First-principles data

defect chalcopyrite CdGa2Te4 was studied in DFT (PBEsol), where its average volume per atom equals 31.4 Å³/atom. Measurements on it find a volume of 31.32 Å³/atom (diffraction).
Within DFT-LDA, Ca3CdHg2 (P-3m1, No. 164) is found to have an average volume per atom of 24.8 Å³/atom.
MoRu3 (P-6m2, No. 187) was studied in r2SCAN meta-GGA, where its average volume per atom equals 14.0 Å³/atom.
HfW3Al2C2 (P3m1, No. 156) was studied in PET-OMat-S (machine-learned potential), where its average volume per atom equals 14.1 Å³/atom.
Within PET-OMAD-S (machine-learned potential), ordered Ga0.5Al0.5As (P3m1, No. 156) (+1.2% uniaxial deformation along [0001]) is found to have an average volume per atom of 23.0 Å³/atom.
Within PET-OMat-S (machine-learned potential), α-Zr (P63/mmc) (+1.2% uniaxial strain along [11-20]) is found to have an average volume per atom of 23.5 Å³/atom. Measurements on unstrained Zr (P63/mmc) find a volume of 23.28 Å³/atom (diffraction).
GaB2N2P (I-4m2, No. 119) (biaxial ε∥ = +3.6%, (001) plane) was studied in r2SCAN meta-GGA, where its average volume per atom equals 10.1 Å³/atom.
hcp Re (P63/mmc) (-1.2% biaxial strain in the (0001) plane) was studied in EAM (force field), where its average volume per atom equals 14.5 Å³/atom. In the lab, unstrained Re (P63/mmc) shows a volume of 14.71 Å³/atom (diffraction).